{"formula": "HfZrGeSiO₈", "sg": "I4̄", "case": "-1.6% (001) biaxial strain", "xc": "PET-MAD-S 1.6+D3(BJ) (machine-learned potential)", "cell volume per atom [Å3/atom]": 9.8}
{"formula": "Pb₂SnNb₃O₉", "sg": "P4/mmm", "xc": "GGA-PBE", "remark": "doubtful: it includes the strain energy of another functional's geometry", "E_form [eV/atom]": -2.09}
{"formula": "GaInAsN", "sg": "P3m1", "xc": "RPBE", "density of states within about 0.2 eV of the Fermi energy [states/eV per atom]": 0.279, "avg. Fermi velocity v_F [10⁵ m/s]": 3.734}
{"formula": "MoSeTe", "sg": "P63mc", "xc": "GGA-PBE", "effective mass of electrons [m0]": 0.50}
{"formula": "ordered Sb₂Te₀.₇₅Se₂.₂₅", "sg": "Pm", "case": "uniaxial [010] strain of +1%", "xc": "PBE+D3(BJ)", "lattice parameter a [angstrom]": 11.37, "cell parameter along the b axis [angstrom]": 4.092, "lattice constant c [angstrom]": 11.93, "calculated density [g/cm3]": 6.186, "mean nearest-neighbour (NN) spacing [angstrom]": 2.728, "d_min(Te–first shell) [angstrom]": 2.943}
{"formula": "HfTaNb2N4", "sg": "C2/m", "case": "-2% uniaxial strain along [100]", "xc": "GGA-PBE", "lattice parameter a [angstrom]": 10.20, "cell parameter along the b axis [angstrom]": 3.163, "lattice constant c [angstrom]": 5.531, "calculated density [g/cm3]": 11.35, "mean nearest-neighbour (NN) spacing [angstrom]": 2.184, "d_min(N–first shell) [angstrom]": 2.157}
{"formula": "GaAlPSb", "sg": "R3m", "case": "+3% (101̄0) biaxial strain", "xc": "r²SCAN", "calculated minimum vertical band gap [eV]": 0.472}
{"formula": "Co₂Ti₂NiCuAl₆", "sg": "Pmm2", "xc": "MACE-MPA-0 (machine-learned potential)", "cell volume per atom [Å3/atom]": 13.6}
{"formula": "InBr", "sg": "Cmcm", "case": "at 4.5 GPa", "measured": "InBr (Cmcm): band gap 2.13 eV (an indirect exciton gap, at 2 K, by wavelength-modulated absorption, on a single crystal)", "xc": "HSE06@PBE", "calculated band-gap energy [eV]": 0.63}
{"formula": "AlBN2", "sg": "Cm", "xc": "PET-MAD-S 1.6 (machine-learned potential)", "cell volume per atom [Å3/atom]": 9.1}
{"formula": "fluorite-type SnO₂", "case": "in the unit cell of ZrO₂", "xc": "vdW-DF-cx", "lowest Γ-point phonon frequency excluding acoustic modes (imaginary reported as negative) [cm⁻¹]": 353.3}
{"formula": "In₂GaAs₂Sb", "sg": "P3̄m1", "case": "-0.8% (0001) biaxial strain", "xc": "GGA-PBE", "density of states within about 0.2 eV of the Fermi energy [states/eV per atom]": 0.487, "elastic strain energy [meV/atom]": 0.567, "avg. in-plane stress (+ = tension) [GPa]": -0.535}
{"formula": "Cr₃Si", "sg": "Pm3̄n", "case": "-1.2% (111) biaxial strain", "measured": "unstrained Cr3Si (A15, Pm-3n): band gap 0 eV (metallic, no gap)", "xc": "GGA-PBEsol", "calculated band-gap energy [eV]": 0.00}
{"formula": "Pt₂Al₃", "sg": "P3̄m1", "xc": "GGA-PBE", "density of states within about 0.2 eV of the Fermi energy [states/eV per atom]": 0.177, "directionally averaged bare plasma frequency [eV]": 5.403, "intraband plasma frequency ω_p (E ∥ ab) [eV]": 5.897, "intraband plasma frequency ω_p (E ∥ c) [eV]": 4.246, "⟨ρλ⟩ (orientational average) [10⁻¹⁶ Ω m²]": 17.14, "ρλ perpendicular to the c-axis [10⁻¹⁶ Ω m²]": 14.39}
{"formula": "Li₄GeCO₆", "sg": "C2", "case": "at 8 GPa", "xc": "r²SCAN", "remark": "doubtful", "lattice parameter a [angstrom]": 9.265}
{"formula": "Mg₃SeTe₂", "sg": "I4̄m2", "xc": "GGA-PBEsol", "remark": "without LO-TO splitting", "ω_max(Γ) [cm⁻¹]": 294}
{"formula": "ordered Ta₀.₅Nb₀.₅O₂", "sg": "Cmmm", "xc": "MACE-MPA-0 (machine-learned potential)", "lowest Γ-point phonon frequency excluding acoustic modes (imaginary reported as negative) [cm⁻¹]": 86.35}
{"formula": "ordered W₀.₂₅Mo₀.₇₅Te₂", "sg": "P6̄m2", "case": "+2.4% (0001) biaxial strain", "xc": "HSE06@PBE", "remark": "doubtful: the k-points may have missed a band edge, or a crossing of bands", "calculated band-gap energy [eV]": 0.99}
{"formula": "Nb₃Co₃Ge₂Si", "sg": "P6̄2m", "xc": "r²SCAN", "density of states within about 0.2 eV of the Fermi energy [states/eV per atom]": 0.647, "spin polarization ratio near the Fermi energy [%]": 13.10, "largest local spin magnetic moment μ_spin [Bohr magnetons]": 0.761}
{"formula": "ordered MoS₁.₇₅Se₀.₂₅", "sg": "Cm", "case": "uniaxial [010] strain of +1%", "xc": "r²SCAN+D3(BJ)", "calculated band-gap energy [eV]": 0.86}
{"formula": "Mg2ZnO3", "sg": "P-3m1", "case": "-1.6% uniaxial strain along [0001]", "xc": "GGA-PBEsol", "cell volume per atom [Å3/atom]": 9.4}
{"formula": "LaCo3Si2", "sg": "P6/mmm", "xc": "SevenNet-l3i5 (machine-learned potential)", "Hill-averaged shear modulus G_H [GPa]": 66.04, "E_VRH [GPa]": 172.9, "elastic tensor component C11 [GPa]": 221.6, "elastic tensor component C12 [GPa]": 101.0, "elastic tensor component C13 [GPa]": 111.3, "elastic tensor component C33 [GPa]": 278.2}
{"formula": "TmCo₂Si₂", "sg": "I4/mmm", "xc": "GGA-PBE", "cell volume per atom [Å3/atom]": 14.6}
{"formula": "Sr₂TiSnO₆", "sg": "P4mm", "xc": "GGA-PBE", "calculated band-gap energy [eV]": 3.16}
{"formula": "stannite Cu₂HgSnSe₄", "sg": "I4̄2m", "case": "shear strain of +4.5% between the [100] and [001] directions", "xc": "r²SCAN", "mean nearest-neighbour (NN) spacing [angstrom]": 2.469, "d_min(Sn–first shell) [angstrom]": 2.581, "maximum first-shell bond length around tin [angstrom]": 2.596}
{"formula": "WSiC₂", "sg": "P6₃mc", "xc": "r²SCAN", "E_form [eV/atom]": 0.24}
{"formula": "Mn₅C₂", "sg": "C2/c", "case": "-3% (001) biaxial strain", "xc": "GGA-PBEsol", "maximum first-shell bond length around carbon [angstrom]": 2.122, "out-of-plane strain ε_⊥ for the (001) orientation [%]": 3.122}
{"formula": "Ba₂VNbO₆", "sg": "P4/mmm", "case": "uniaxial [001] strain of -1.5%", "xc": "GGA-PBEsol", "density of states within about 0.2 eV of the Fermi energy [states/eV per atom]": 0.299, "spin polarization ratio near the Fermi energy [%]": 39.64, "elastic strain energy [meV/atom]": 2.627, "σ (uniaxial, tension positive) [GPa]": -4.132}
{"formula": "MgHgO10", "sg": "C2/m", "xc": "GGA-PBEsol", "cell volume per atom [Å3/atom]": 11.2}
{"formula": "Ni5Cd4Ga", "sg": "P4/m", "xc": "GGA-PBE", "E_form [eV/atom]": -0.06}
{"formula": "RbNaO₈I₂", "sg": "R3m", "xc": "PBE+D3(BJ)", "cell volume per atom [Å3/atom]": 29.2}
{"formula": "Ta₂O₅", "sg": "Pbam", "measured": "Ta2O5 (β, orthorhombic): formation enthalpy -2047.3 kJ/mol", "xc": "WC", "remark": "doubtful: it includes the strain energy of another functional's geometry", "E_form [eV/atom]": -2.76}